Formula & Space group & Case & Method & Remark & Result & experiment \\
\hline
ordered GaTe₀.₂₅Se₀.₂₅S₀.₅ & P3m1 & under biaxial strain of -3% in the (0001) plane, other dimensions fixed & DFT (LDA) & - & theoretical band gap 0.00 eV & - \\
Cs₂FCl & R3̄m & - & PET-MAD-S 1.6 (machine-learned potential) & - & bulk modulus 19 GPa & - \\
Na₂Ge₂Se₅ & Cmcm & uniaxial [010] strain of -1.6% & hybrid DFT (HSE06) & - & theoretical band gap 2.62 eV & - \\
Bi₂SbTe₃ & P3m1 & +1% (0001) biaxial strain & PBE0@PBE & doubtful: the step to a band edge, which was taken from another method's bands, may not hold here & theoretical band gap 0.53 eV & - \\
Hf2ZrTaSe8 & P2/m & - & DFT (LDA) & doubtful: it includes the strain energy of another functional's geometry & energy of formation -1.17 eV per atom & - \\
4H-SiC & - & P63mc starting geometry & DFT (PBE) & doubtful: it includes the strain energy of another functional's geometry & energy of formation -0.24 eV per atom & formation enthalpy -66.6 kJ/mol, or -0.345 eV/atom (4H) \\
trigonal Se & P3₂21 & shear strain of +2.25% between the [11̄00] and [0001] directions & r2SCAN+D3(BJ) & doubtful: it relaxed to a cell whose proportions differ from the given one's by over 8% & hole mass (harmonic mean over directions) 0.362 m_e; energy relative to the unstrained cell 0.921 meV/atom; shear stress 0.473 GPa & unstrained Se (trigonal, P3121): hole mass 1.4 m_e (density-of-states) \\
In2ScGaO6 & P-6m2 & - & DFT (r2SCAN) & - & mean electron mass 0.27 electron masses & - \\
Ti3CN2 & P-3m1 & - & DFT (PBE) & - & density of states within about 0.2 eV of the Fermi level 0.391 states/eV per atom & - \\
SrPbTi₂S₆ & P4/mmm & pressurized to 3 GPa & AM05 & - & density of states within about 0.2 eV of the Fermi level 0.299 states/eV per atom & - \\
ordered In₀.₅Sc₀.₅N & Pna2₁ & - & PET-MAD-S 1.6 (machine-learned potential) & - & shear modulus (Hill average) 47.88 GPa; Young's modulus (Hill average) 128.3 GPa; energy relative to the P3m1 structure 3.30 meV/atom; Poisson's ratio (Hill average) 0.339; longitudinal speed of sound in a polycrystal 6.153 km/s; transverse speed of sound in a polycrystal 3.034 km/s & - \\
L12 Fe₃Pd & - & 3 GPa, initial space group Pm-3m & DFT (PBE) & - & net moment 2.10 μB per atom & - \\
SiGe & P-6m2 & -0.8% biaxial strain in the (0001) plane & MACE-MPA-0 (machine-learned potential) & - & energy relative to the unstrained cell 1.630 meV/atom; mean in-plane stress, positive in tension -1.514 GPa & - \\
orthorhombic ErCoO₃ & - & - & PBE+U & - & lattice constant a 5.458 Å; lattice constant b 7.366 Å; lattice constant c 5.121 Å & a = 5.419, b = 7.352, c = 5.121 Å (diffraction, on the paper's own axes) \\
WMo2N3 & P-6m2 & - & revTPSS & - & density of states within about 0.4 eV of the Fermi level 0.447 states/eV per atom & - \\
In₃AlN₃Sb & Pm & - & DFT (PBEsol) & - & density 6.469 g/cm³; mean distance to the nearest neighbour 2.037 Å; lattice constant a 5.609 Å; lattice constant b 3.285 Å; lattice constant c 7.769 Å; β of the conventional cell 106.3 ° & - \\